Computed values

Formula, Space group, System, Theory, Remark, Result, experiment
PtNiAl3, P3m1, -, PET-OMat-S (machine-learned potential), -, compression modulus 140 GPa, -
rock-salt TaC, Fm-3m, at 2.5 GPa, GGA-PBEsol, -, calculated E_g 0.00 eV, -
TaSiC2, P3m1, -, PET-MAD-S 1.6 (machine-learned potential), -, compression modulus 209 GPa, -
V3Co, Pm-3n, on the lattice of V3Ir, r²SCAN, -, net spin moment 0.03 μB per atom, -
antifluorite K2Te, -, +1% biaxial strain in the (001) plane, PBE+D3, doubtful, hole effective mass m_h* harmonically averaged over directions 2.457 mₑ, -
SnSiO4, I-4, "-3.6% uniaxial strain along [001], other dimensions held", GLLB-SC, -, calculated lowest direct band-gap energy E_dir 6.752 eV, -
rock-salt LaS, Fm-3m, at 1.5 GPa, r²SCAN, -, average volume per atom 25.1 Å³/atom, LaS (Fm-3m) at ambient pressure: volume 25.08 Å³/atom (diffraction)
zinc-blende CdS, F-43m, "+2% biaxial strain in the (111) plane, other dimensions held", GGA-PBEsol, -, average nearest-neighbor distance ⟨d_NN⟩ 2.553 Å; d_min(Cd–first shell) 2.553 Å; distance from Cd to its farthest first-shell neighbor 2.563 Å, -
α-Bi, -, at 2 GPa, GGA-PBE, -, average volume per atom 34.6 Å³/atom, "Bi (R-3m) at ambient pressure: volume 34.99 Å³/atom (4 K, diffraction)"
VCr3, Fm-3m, -, GGA-PBEsol, -, transverse wave speed c_T in a polycrystalline solid 3.800 km/s; Θ_D (elastic) 561.2 K, -
CuAu-type InGaP2, -, -1% biaxial strain in the (001) plane, AM05, -, m_e* 0.09 mₑ, "InGaP2 (alloy, F-43m): electron mass 0.092 m_e (film, optically detected cyclotron resonance)"
WMoAgAl5, P4/mmm, -, GGA-PBEsol, -, G_VRH 94.75 GPa; Young's modulus (Voigt–Reuss–Hill average) 236.1 GPa; stiffness matrix element C11 247.7 GPa; stiffness matrix element C12 151.5 GPa; stiffness matrix element C13 77.57 GPa; stiffness matrix element C33 287.8 GPa, -
InGaAl2N4, I-4, -, GGA-PBE, doubtful: it includes the strain energy of another functional's geometry, formation energy per atom -0.70 eV per atom, -
rock-salt SrS, Fm-3m, -, DFT-LDA, -, average volume per atom 25.7 Å³/atom, volume 27.26 Å³/atom (diffraction)
CrB-type CaSi, Cmcm, -, optB88-vdW, doubtful, Fermi-surface average of v_F 3.516 10⁵ m/s, -
MoTaW2, P4mm, on the lattice of TiTaW2, GGA-PBEsol, doubtful, basal-plane ρ_e-ph at 300 K 4.134 uOhm cm; c-axis resistivity due to electron-phonon scattering at 300 K 4.425 uOhm cm; λ_ep 0.209; mean free path of electrons at 300 K 21.91 nm, -